First-principles data

Ca2Nb2SnGe in Cmcm (+1% uniaxial strain along [010]) was studied in DFT-LDA, where its density of states N(E) averaged over approximately EF ± 0.4 eV equals 0.653 states/eV per atom.

Co₄Pd₃Ni₃ in P3m1 (+1% uniaxial strain along [11-20]) was studied in r2SCAN meta-GGA, where its theoretical band gap Eg equals 0.00 eV.

InGaWO₆ in P-31c was studied in DD-RSH-CAM, where its theoretical band gap Eg equals 4.95 eV.

PtMo2Si2 in C2/m (on the lattice of CoMo2Si2) was studied in DFT (PBEsol), where its density of states N(E) averaged over approximately EF ± 0.2 eV equals 0.621 states/eV per atom.

Within PET-OMat-S (machine-learned potential), Ba₅Ga₅Sn in P-6m2 (+2.4% biaxial strain in the (0001) plane) is found to have a mean atomic volume of 33.1 Å³ per atom.

Within r²SCAN-L, SrNiRuGe₂ in I-4m2 (+0.8% biaxial strain in the (100) plane) is found to have a mean atomic volume of 18.9 Å³ per atom.

Within PET-OMat-S (machine-learned potential), ordered Cs₀.₅Rb₀.₅NaCdO₂ in C2 (-2.4% biaxial strain in the (001) plane) is found to have a mean atomic volume of 19.0 Å³ per atom.

Within optPBE-vdW, C₂H₇ClN₄O₄S in P-1 is found to have a mean atomic volume of 10.7 Å³ per atom. As measured, it has a volume of 11.04 Å³/atom (295 K, diffraction).